According to r²SCAN, a sheet of GST124 (space group R3m) (1 layer) (remark: doubtful) has an electron affinity of 4.69 eV.
According to PET-OMat-S (machine-learned potential), BaPbS2 (space group P21/c) has an energy of formation of -1.33 eV/atom.
At the r²SCAN level, a phosphorus-on-oxygen substitution in a sheet of sodium hydroxide (25% P) (remark: doubtful) shows a work function of 4.62 eV.
According to GGA-PBEsol, lanthanum scandium bismuth oxide (LaSc2BiO6) (space group Pmm2) (remark: doubtful) has a mean electron mass of 1.13 m_e.
According to r²SCAN, the (110) facet of cadmium oxide (space group Fm-3m) (5.0 Å film) has a density of states within about 0.2 eV of the Fermi level of 0.271 states/eV per atom.
At the r²SCAN level, neutral oxygen in an interstitial position in tungsten molybdenum nitride (WMo7N8) (space group Cm) (32-atom cell) shows a largest shift of a host atom of 0.630 Å.
According to GGA-PBE, Mg substituting for Li (site 1 of 2) in Li2TaNbO6 (space group R3) (1 in 8) (remark: doubtful) has a net spin moment of the cell of 0.228 μB and a largest spin moment on one atom of 0.045 μB.
According to GGA-PBEsol, tantalum tungsten carbide (TaW3C4) (space group Pm-3m) has a density of states within about 0.4 eV of the Fermi level of 0.450 states/eV per atom, a shear modulus (Hill average) of 170.8 GPa, a Young's modulus (Hill average) of 445.8 GPa and a highest zone-centre vibration of the computed cell of 633.9 cm⁻¹.
At the GGA-PBEsol level, the (110) facet of zircon-type hafnium silicate (9.4 Å film) shows an electron affinity of 3.62 eV.
At the GGA-PBEsol level, CoNi intermetallic (space group Fd-3m) shows a volume of 10.4 Å³/atom.
According to GGA-PBEsol, a gallium-on-germanium substitution (4-fold site) in Ge5 N8 Si1 (space group R-3m) (1 in 10) has a lattice constant a of 5.768 Å, a lattice constant c of 14.18 Å, a mean distance from the doped site to its 4 nearest neighbours of 1.928 Å and a change in volume per atom of 0.717 %.
At the GGA-PBEsol level, the (111) facet of LaIn3 intermetallic (space group Pm-3m) (5.4 Å film) shows a work function of 3.46 eV.
At the optB88-vdW level, the (11-20) surface of YGa2 (space group P6/mmm) (12.7 Å film) shows a density of states within about 0.2 eV of the Fermi level of 0.621 states/eV per atom.
At the GGA-PBEsol level, double perovskite LiLa2TaO6 shows a volume of 12.7 Å³/atom.
According to vdW-DF-C09, rhombohedral graphite (carbon) (space group R-3m) has a volume of 8.5 Å³/atom. As measured, it has a volume of 8.74 Å³/atom (diffraction).
According to HSE06@PBE, Br5 Cd1 Hg3 I3 (space group Pmm2) has a calculated band gap of 2.12 eV.
According to SevenNet-l3i5+D3(BJ) (machine-learned potential), a sheet of Cl4 Hf3 N4 Zr1 (space group Cm) (1 layer) has an energy of formation of -1.95 eV/atom.
At the PET-OMat-S+D3(BJ) (machine-learned potential) level, a boron-on-silicon substitution in Ge1 O6 Si2 (space group C2) (1 in 8) shows a substitution energy of 3.55 eV.
According to PET-OMat-S (machine-learned potential), a silicon-on-gallium substitution in Ga1 In3 S1 Se3 (space group P3m1) (1 in 4) (remark: doubtful: it includes the strain energy of another functional's geometry) has a substitution energy of 1.32 eV.
According to GGA-PBE, a platinum-on-iron substitution (site 2 of 3) in Fe5Co2Ni3 intermetallic (space group P2/m) (20% Pt) has a density of states within about 0.4 eV of the Fermi level of 0.962 states/eV per atom, a spin polarisation near the Fermi level of -41.31 %, a net spin moment of the cell of 15.76 μB and a largest spin moment on one atom of 2.735 μB.
According to PBEsol+D3, a germanium-on-gallium substitution (site 2 of 2) in zinc gallium selenide (space group I-4) (under +3% of biaxial strain in the (001) plane, 25% Ge) has a calculated widest gap near the Fermi level of 0.513 eV and a calculated gap between filled and empty levels of 0.000 eV. In the lab, undoped ZnGa2Se4 (I-4) shows a band gap of 2.47 eV (powder, 295 K, diffuse reflectance).
At the PBE+U level, the (100) facet of zirconium titanate (space group C2/m) (10.1 Å film) shows an ionization energy of 5.57 eV.
According to GGA-PBE, a neutral manganese-site vacancy in manganese nickel phosphide (MnNiP) (space group P-62m) (27-atom cell) has a mean outward shift of the defect site's first shell of neighbours of -0.013 Å and a largest shift of a host atom of 0.050 Å.
According to GGA-PBEsol, Ge1 N2 O1 Si1 (space group Cc) has a volume of 13.0 Å³/atom.
At the revPBE level, a neutral hafnium-site vacancy in lead hafnium titanium oxide (Pb2HfTiO6) (space group P4mm) (40-atom cell, from the pure elements) (remark: doubtful: it includes the strain energy of another functional's geometry) shows a defect formation energy of 13.19 eV.
According to LAK, S1 Se1 Tl2 (space group Ima2) (remark: doubtful: it includes the strain energy of another functional's geometry) has an energy of mixing from TlSe and TlS in the I4/mcm structure of 4.868 meV/atom.
At the GGA-PBE level, the (001) facet of gadolinium antimonide (space group Fm-3m) (15.3 Å film) shows a net moment of 3.51 μB/atom.
According to GGA-PBEsol, the (10-10) facet of cinnabar (mercury sulfide) (space group P3_221) (8.3 Å film) has a calculated smallest direct gap of 1.241 eV. Measurements on bulk HgS (cinnabar (alpha), P3121) find a band gap of 2.1 eV (direct).
According to SCAN, a selenium-on-antimony substitution in chromium diantimonide (space group Pnnm) (1 in 16) (remark: not the ground state) has a density of states within about 0.4 eV of the Fermi level of 0.288 states/eV per atom, a spin polarisation near the Fermi level of -14.66 %, a net spin moment of the cell of 23.98 μB and a largest spin moment on one atom of 3.321 μB.
According to PBE0@PBE, rhombohedral gallium fluoride has a calculated band gap of 7.67 eV. Measurements on it find a band gap of 9.8 eV.
At the r²SCAN+rVV10 level, a sheet of Bi4Sb2Te9 (space group C2/m) (2 layers) shows an electron affinity of 4.39 eV.
According to GGA-PBE, In4Br3Cl (space group Cm) has a hole mass (harmonic mean over directions) of 0.423 m_e, a shear modulus (Hill average) of 5.52 GPa, a Young's modulus (Hill average) of 14.10 GPa, a highest zone-centre vibration of the computed cell of 119.0 cm⁻¹, an energy of mixing from InBr and InCl in the Cmcm structure of 2.637 meV/atom and a Poisson's ratio (Hill average) of 0.279.